DFT results

In the lab, BaTe (Fm-3m) shows a volume of 42.62 Å³/atom (diffraction). PET-OMat-S (machine-learned potential) gives rock-salt BaTe (Fm-3m) a volume of 44.6 Å³/atom.
In experiments on unstrained BP (zincblende, F-43m), the band gap is 2.1 eV (300 K). GFN1-xTB (tight binding) gives c-BP (uniaxial strain ∥ [110]: -1%) a calculated band gap of 1.99 eV.